crystal & space group & theory & static dielectric constant & experimental value \\
\hline
BaSiO$_{3}$ (barium metasilicate) & P2$_{1}$2$_{1}$2$_{1}$ & DFT (r2SCAN) & 12.3 & static permittivity = 11.1 (polycrystal, 92.4% dense, Hakki-Coleman resonator) \\
ordered FeSe$_{0.5}$S$_{0.5}$ & P4mm & r²SCAN+rVV10 and HSE06 & 11.9 & - \\
RbDyS$_{2}$ & R$\bar{3}$m & r²SCAN and r²SCAN+rVV10 & 11.0 & - \\
HgGeSe & Pmn2$_{1}$ & r²SCAN and r²SCAN+rVV10 & 18.9 & - \\
Al$_{2}$SiSe & I$\bar{4}$2d & DFT (r2SCAN) & 11.8 & - \\
Pr$_{4}$O$_{4}$Se$_{3}$ & Amm2 & DFT (r2SCAN) & 20.6 & - \\
CdAlBiTe & R3m & r²SCAN and r²SCAN+rVV10 & 13.9 & - \\
MgNi$_{4}$CoO$_{8}$ & P$\bar{1}$ & r²SCAN+U and HSE06 & 9.6 & - \\
Ba2CoWO6 & Fm-3m & PBEsol+U & 23.8 & Ba(Co0.5W0.5)O3 (alloy, Fm-3m): static permittivity = 19 (ceramic, microwave frequency) \\
MnAlSi & I4mm & DFT (r2SCAN) & 41.1 & - \\
pyrochlore Cd$_{2}$Ru$_{2}$O$_{7}$ & - & r²SCAN and HSE06 & 38.0 & - \\
NaB(OH)4 & P21/c & r²SCAN and r²SCAN+rVV10 & 4.5 & - \\
ordered Mg$_{0.5}$Cd$_{0.5}$SiP$_{2}$ & I$\bar{4}$ & DFT (r2SCAN) & 11.0 & - \\
Ba4Nb2TeO12 & R3m & DFT (r2SCAN) & 29.0 & - \\
Ti$_{2}$RuPdSb$_{2}$ & I$\bar{4}$2d & DFT (r2SCAN) & 29.1 & - \\
CsCd$_{4}$As$_{3}$ & P4/mmm & r²SCAN and r²SCAN+rVV10 & 22.4 & - \\
Ba2Sr2Bi2O & I4/mmm & r²SCAN and r²SCAN+rVV10 & 26.7 & - \\
MnSb$_{2}$N$_{4}$H$_{8}$S$_{4}$ & C2/c & r²SCAN+rVV10 and PBEsol+U & 10.6 & - \\
ZnTiSb$_{2}$O$_{6}$ & P1 & DFT (r2SCAN) & 27.4 & - \\
orthorhombic silver(I) chromate & - & DFT (r2SCAN) & 11.6 & - \\
Rb2C2O4 & P21/c & DFT (r2SCAN) & 5.9 & - \\
CrF$_{5}$ (chromium pentafluoride) & Pbcm & r²SCAN+U+rVV10 and HSE06 & 5.1 & - \\
Cs$_{3}$BP$_{2}$ & C2/c & r²SCAN and r²SCAN+rVV10 & 8.5 & - \\
Ag$_{4}$HfTe$_{4}$ & I$\bar{4}$2m & r²SCAN and r²SCAN+rVV10 & 8.9 & - \\
KRe2O4F7 & P2/c & r²SCAN and r²SCAN+rVV10 & 5.2 & - \\
K2PtH6 & Fm-3m & DFT (r2SCAN) & 5.2 & - \\
AuI & P42/ncm & r²SCAN and r²SCAN+rVV10 & 7.6 & - \\
Cd$_{3}$BeO$_{4}$ & Pmn2$_{1}$ & DFT (r2SCAN) & 10.4 & - \\
Cu$_{2}$NiO$_{2}$ & C2/c & r²SCAN+U and PBEsol+U & 10.5 & - \\
α-quartz-type GaAsO4 & P3121 & DFT (r2SCAN) & 6.0 & - \\
Ca$_{4}$Nb$_{2}$O$_{9}$ & P2$_{1}$/c & DFT (r2SCAN) & 35.9 & Ca4Nb2O9 (phase not stated): static permittivity = 28 (ceramic, microwave frequency) \\
Rb$_{2}$NaHoF$_{6}$ & I4/m & DFT (r2SCAN) & 8.7 & - \\